Simulation summary

A v(Zr)[0] center in zirconium tin platinum sulfide (ZrSnPtS6) in Cm, no. 8 (36 atoms/cell) was studied in HSE06 (remark: doubtful), where its computed widest DOS gap near the Fermi level EF equals 0.979 eV. Within HSE06, a Se(Ag)[0] center in AgScSrSSe2 in Cmcm, no. 63 (36 atoms/cell) is found to have a computed widest DOS gap near the Fermi level EF of 0.985 eV, a computed ε(lowest unoccupied) − ε(highest occupied) of 0.559 eV, a total spin moment ms of the cell of 1 μB and a largest on-site spin moment of 0.211 μB. Within HSE06, a Be(Al) center (next to 2 As and 2 Sb) in Al3GaAs3Sb in Amm2, no. 38 (on 1 of 12 sublattice sites) is found to have a computed widest DOS gap near the Fermi level EF of 0.609 eV and a computed ε(lowest unoccupied) − ε(highest occupied) of 0.000 eV. Within PBEsol, rubidium magnesium antimonide (RbMgSb) in P4/nmm, no. 129 is found to have a computed widest DOS gap near the Fermi level EF of 1.079 eV and a computed ε(lowest unoccupied) − ε(highest occupied) of 1.079 eV. Within TPSSh, a Cu(Al) center in magnesium aluminate spinel in Fd-3m, no. 227 (on 1 of 16 sublattice sites) is found to have a computed widest DOS gap near the Fermi level EF of 3.513 eV, a computed ε(lowest unoccupied) − ε(highest occupied) of 2.363 eV, a total spin moment ms of the cell of 2 μB and a largest on-site spin moment of 0.956 μB. A S(Mo)[0] center (next to 2 S and 4 Se) in Mo3WS3Se5 in Cm, no. 8 (24 atoms/cell) was studied in HLE16, where its computed widest DOS gap near the Fermi level EF equals 0.460 eV and its computed ε(lowest unoccupied) − ε(highest occupied) equals 0.065 eV. As measured, LaAlO3 (R-3c) has a band gap of 5.6 eV (single crystal, optical measurement). Within SCAN+rVV10, rhombohedral LAO is found to have a computed widest DOS gap near the Fermi level EF of 4.544 eV and a computed ε(lowest unoccupied) − ε(highest occupied) of 4.544 eV. Within HSE06, a Se(Te) center in ordered Mg0.5Hg0.5Te in C2/c, no. 15 (on 1 of 16 sublattice sites) is found to have a computed widest DOS gap near the Fermi level EF of 2.154 eV and a computed ε(lowest unoccupied) − ε(highest occupied) of 2.154 eV. Within HSE06, a Pb(Sb) center (11-fold site) in titanium ruthenium antimonide (Ti2Ru3Sb2) in R3m, no. 160 (on 1 of 14 sublattice sites) is found to have a computed widest DOS gap near the Fermi level EF of 1.029 eV and a computed ε(lowest unoccupied) − ε(highest occupied) of 0.000 eV. Within OFR2, a Cd(Bi) center in calcium bismuth selenide (Ca2Bi2Se5) in P-3m1, no. 164 (on 1 of 8 sublattice sites) is found to have a computed widest DOS gap near the Fermi level EF of 1.141 eV and a computed ε(lowest unoccupied) − ε(highest occupied) of 0.000 eV. A Pt(Li) center in lithium lanthanum iron oxide (LiLa2FeO6) in R-3, no. 148 (on 1 of 4 sublattice sites) was studied in BLYP+U (remark: not the ground state), where its computed widest DOS gap near the Fermi level EF equals 0.513 eV and its computed ε(lowest unoccupied) − ε(highest occupied) equals 0.513 eV. Within HSE12, Be2FrBO3F2 in R32, no. 155 is found to have a computed widest DOS gap near the Fermi level EF of 7.680 eV and a computed ε(lowest unoccupied) − ε(highest occupied) of 7.680 eV.